1. PtNiSi<sub>4</sub> (R-3m): PBEsol mean atomic volume 14.6 Å³ per atom
2. AgGaTeS (I2<sub>1</sub>2<sub>1</sub>2<sub>1</sub>): HSE06 mean atomic volume 26.0 Å³ per atom
3. LaPt<sub>2</sub>Ag<sub>2</sub> (Fmmm): PBEsol mean atomic volume 20.2 Å³ per atom
4. Cd<sub>5</sub>Cu (Pmmm): vdW-DF-cx mean atomic volume 19.1 Å³ per atom
5. Zr<sub>6</sub>WPt (I4/mmm): PET-OMAD-S (machine-learned potential) mean atomic volume 20.0 Å³ per atom
6. CdO (cadmium oxide) (I4/m): PET-OMAD-S (machine-learned potential) mean atomic volume 19.2 Å³ per atom [lab value: CdO (Fm-3m): volume = 12.94 Å³/atom (diffraction)]
7. ordered Sn<sub>0.5</sub>Ge<sub>0.4</sub>Si<sub>0.1</sub> (R3m): r2SCAN mean atomic volume 28.7 Å³ per atom
8. A-type Y2O3 (P-3m1), +0.8% biaxial strain in the (0001) plane: mBEEF mean atomic volume 13.8 Å³ per atom [lab value: unstrained Y2O3 (Ia-3): volume = 14.87 Å³/atom (diffraction)]
9. Ga<sub>2</sub>AlAs<sub>3</sub> (P3m1), biaxially strained by +3.6% in the (0001) plane: PET-OMat-S (machine-learned potential) mean atomic volume 25.1 Å³ per atom
10. PbWO3 (Pm-3m): HSE06 mean atomic volume 12.7 Å³ per atom
11. ordered SrNiRuSi<sub>1.5</sub>Ge<sub>0.5</sub> (C2): PBEsol mean atomic volume 17.1 Å³ per atom
12. MnRh<sub>2</sub>Ga (Fm-3m), ε_[001] = -0.75%, uniaxial: PBEsol mean atomic volume 13.3 Å³ per atom